DFT results

- YAuGa₆ (P4/mmm), substitutional Li on the Au site (LiAu), 1/4 substitution: HSE06 electronic density of states near the Fermi level (within about 0.4 eV) 0.215 states/eV per atom
- Ti3NSe (Cmcm): r²SCAN+SOC electronic density of states near the Fermi level (within about 0.4 eV) 0.595 states/eV per atom
- YNi4P2 (P42/mnm): MVS electronic density of states near the Fermi level (within about 0.4 eV) 0.719 states/eV per atom
- Ba2Al2P2O (I4/mmm): r2SCAN electronic density of states near the Fermi level (within about 0.4 eV) 0.358 states/eV per atom
- FGT (Fe₃GeTe₂) (P6₃/mmc): TM electronic density of states near the Fermi level (within about 0.4 eV) 0.620 states/eV per atom, spin polarization ratio near the Fermi energy -5.75 %, largest local magnetic moment (spin contribution) 2.539 Bohr magnetons; vs observed: ordered moment 1.625 μB (for Fe, saturation moment per Fe at 0 K)
- Hf₅Pt₃ (I4/mcm): r²SCAN+SOC electronic density of states near the Fermi level (within about 0.4 eV) 0.932 states/eV per atom
- Zn3Al (I4/mmm): HSE06 electronic density of states near the Fermi level (within about 0.4 eV) 0.289 states/eV per atom
- B2 IrAl (Pm3̄m): r²SCAN-L (remark: doubtful) electronic density of states near the Fermi level (within about 0.4 eV) 0.320 states/eV per atom
- TiW₇ (Im3̄m): MS-B86bl electronic density of states near the Fermi level (within about 0.4 eV) 0.441 states/eV per atom
- SnSi₃ (P3m1), substitutional As on the Sn site (AsSn) (site 2 of 2), 1/8 substitution: AM05 electronic density of states near the Fermi level (within about 0.4 eV) 0.167 states/eV per atom
- TiNbZn₄ (F4̄3m), neutral Ti on the Nb site (TiNb), periodic cell with 24 atoms: r2SCAN electronic density of states near the Fermi level (within about 0.4 eV) 0.952 states/eV per atom
- Ta₄NbVN₆ (P6̄), neutral vanadium on the Ta site (site 1 of 3), periodic cell with 36 atoms: optB86b-vdW electronic density of states near the Fermi level (within about 0.4 eV) 0.207 states/eV per atom
- Nb₄Mo₂SiGe₃ (Amm2): SCAN electronic density of states near the Fermi level (within about 0.4 eV) 0.590 states/eV per atom
- indium (In) (I4/mmm), Au at a substitutional site (AuIn), 1/32 substitution: HSE06 electronic density of states near the Fermi level (within about 0.4 eV) 0.395 states/eV per atom
- TiNb2Zn6 (P6/mmm), neutral Ti-on-Nb antisite, 27-atom cell: OFR2 electronic density of states near the Fermi level (within about 0.4 eV) 0.626 states/eV per atom
- Mg₂NiGa₈ (Cmmm), substitutional Cd on the Ga site (CdGa) (site 2 of 3), 1/24 substitution: PBEsol electronic density of states near the Fermi level (within about 0.4 eV) 0.361 states/eV per atom